Computed values

According to DFT (PBEsol), NaCl-type magnesium selenide (+2.4% [001] uniaxial strain) (remark: without LO-TO splitting) has an ω_max(Γ) of 201 cm-1.

According to PET-OMat-S (machine-learned potential), VTiTaN3 [P3] (remark: without LO-TO splitting) has an ω_max(Γ) of 672 cm-1.

According to r2SCAN meta-GGA, V3NbPt4 [I4/mmm] (remark: without LO-TO splitting) has an ω_max(Γ) of 263 cm-1.

According to PET-OMat-S (machine-learned potential), Pd2CuZn [C2/m] (remark: without LO-TO splitting) has an ω_max(Γ) of 235 cm-1.

According to PET-MAD-S 1.6 (machine-learned potential), PdAs2 [Pnnm] (remark: without LO-TO splitting) has an ω_max(Γ) of 258 cm-1.

According to PET-OMAD-S (machine-learned potential), BaPdZn3 [I4mm] (remark: without LO-TO splitting) has an ω_max(Γ) of 160 cm-1.

At the SevenNet-0 (machine-learned potential) level, ScPt2In [Cmcm] (remark: without LO-TO splitting) shows an ω_max(Γ) of 211 cm-1.

At the HSE06 hybrid DFT level, diyttrium carbide electride (remark: without LO-TO splitting) shows an ω_max(Γ) of 400 cm-1.

According to DFT (PBEsol), LiCu2BiS4 [I-42m] (+0.75% biaxial strain in the (001) plane) (remark: without LO-TO splitting) has an ω_max(Γ) of 410 cm-1.

At the SevenNet-l3i5 (machine-learned potential) level, ordered Cs2Te0.5Se0.5S2 [Cm] (remark: without LO-TO splitting) shows an ω_max(Γ) of 351 cm-1.

According to DFT (PBEsol), AlCuRh [P-3m1] (remark: without LO-TO splitting) has an ω_max(Γ) of 318 cm-1.

According to HSE12s, B4N2AsP [Pm] (P = 4.5 GPa) (remark: without LO-TO splitting) has an ω_max(Γ) of 1085 cm-1.

According to DFT (PBEsol), ordered Sn0.875Si0.125 [R3m] (+1.5% (11-20) biaxial strain, out-of-plane dimension fixed) (remark: without LO-TO splitting) has an ω_max(Γ) of 300 cm-1.

At the PET-OMAD-S (machine-learned potential) level, VNb3Ta2C3 [P3m1] (remark: without LO-TO splitting) shows an ω_max(Γ) of 659 cm-1.

At the PET-OMat-S (machine-learned potential) level, L12 trinickel aluminide (uniaxially strained by +2% along [001], zero transverse strain) (remark: without LO-TO splitting) shows an ω_max(Γ) of 321 cm-1.

According to PET-OMat-S (machine-learned potential), MgCa [Pm-3m] (using the CaZn cell parameters) (remark: without LO-TO splitting) has an ω_max(Γ) of 266 cm-1.

At the DFT (PBEsol) level, ordered In0.8Al0.2As0.6Sb0.4 [R3m] ((0001) biaxial strain, ε = +0.75%) (remark: without LO-TO splitting) shows an ω_max(Γ) of 304 cm-1.

According to r2SCAN meta-GGA, BiNbO4 (bismuth niobate) [C2/c] ((001) biaxial strain, ε = -2%) (remark: without LO-TO splitting) has an ω_max(Γ) of 753 cm-1. When unstrained BiNbO4 (Pnna) is measured, the highest zone-centre phonon is 894 cm⁻¹ (powder, Raman scattering at room temperature).

At the HSEsol level, ZnIrLa [P-6m2] (uniaxially strained by +2.4% along [1-100], zero transverse strain) (remark: without LO-TO splitting) shows an ω_max(Γ) of 210 cm-1.

According to DFT (PBEsol), Mg2AlNbO6 [R3] (remark: without LO-TO splitting) has an ω_max(Γ) of 786 cm-1.

At the HSE06 hybrid DFT level, Ru2WNbTa2 [Cmmm] (P = 10 GPa) (remark: without LO-TO splitting) shows an ω_max(Γ) of 261 cm-1.

At the r2SCAN meta-GGA level, Cu2MgCa3 [P4/mmm] (remark: without LO-TO splitting) shows an ω_max(Γ) of 209 cm-1.

According to r2SCAN meta-GGA, PdNaCsO2 [C2/m] (remark: without LO-TO splitting) has an ω_max(Γ) of 559 cm-1.

According to HISS, SrZn3Si [I4mm] (remark: without LO-TO splitting) has an ω_max(Γ) of 299 cm-1.

According to HISS, Mg2SrH6 [P-31m] ((11-20) biaxial strain, ε = -2.25%) (remark: without LO-TO splitting) has an ω_max(Γ) of 1408 cm-1.

At the PET-OMAD-S+D3(BJ) (machine-learned potential) level, alpha-tungsten hexachloride (P = 4 GPa) (remark: without LO-TO splitting) shows an ω_max(Γ) of 428 cm-1. Experimentally, WCl6 (R-3) at ambient pressure has a highest zone-centre phonon of 409 cm⁻¹ (powder, 295 K, FT-Raman).

At the PET-OMAD-S (machine-learned potential) level, Ti2TaN3 [P31m] (remark: without LO-TO splitting) shows an ω_max(Γ) of 589 cm-1.

According to PET-OMAD-S+D3(BJ) (machine-learned potential), As4S3O [P1] (remark: without LO-TO splitting) has an ω_max(Γ) of 513 cm-1.

At the PET-MAD-S 1.6 (machine-learned potential) level, WAlN2 [P3m1] (remark: without LO-TO splitting) shows an ω_max(Γ) of 841 cm-1.

According to PET-MAD-S 1.6 (machine-learned potential), PbSi3CGe3 [Pmm2] (remark: without LO-TO splitting) has an ω_max(Γ) of 752 cm-1.

According to DFT (PBEsol), FrNiH [Cmcm] (remark: without LO-TO splitting) has an ω_max(Γ) of 1500 cm-1.

At the r2SCAN meta-GGA level, Al3NiW2 [R-3m] (remark: without LO-TO splitting) shows an ω_max(Γ) of 608 cm-1.